First-principles data

InMnCl3 (R3m) / DFT-PBEsol (remark: not the ground state) / isotropic shear modulus μ (Hill approximation) 15.24 GPa / polycrystalline Young's modulus (Hill) 39.83 GPa / elastic stiffness coefficient c11 57.17 GPa / elastic stiffness coefficient c12 25.65 GPa / elastic stiffness coefficient c13 23.91 GPa / elastic stiffness coefficient c33 48.69 GPa
Ti2AlN MAX phase, biaxial ε_∥ = -0.5%, (10-10) plane / DFT-PBEsol / cell length c 13.46 angstrom / mass density 4.442 g/cm³ / mean nearest-neighbour distance 2.243 angstrom / smallest first-neighbour distance of nitrogen 2.057 angstrom / longest N bond length in the first coordination shell 2.063 angstrom / (10-10) out-of-plane strain 0.260 %; vs experimental value: unstrained Ti2AlN (H phase, P63/mmc): density 4.3 g/cm³ (from X-ray lattice parameters); unstrained Ti2AlN (P63/mmc): a = 2.999, c = 13.65 Å
RuFeO3 (R3m) / PET-OMat-S (machine-learned potential) / V/N 13.0 A^3/atom
MgMn6Ga3As3 (P-6m2), biaxial ε_∥ = +0.8%, (0001) plane / DFT-PBE / V/N 14.7 A^3/atom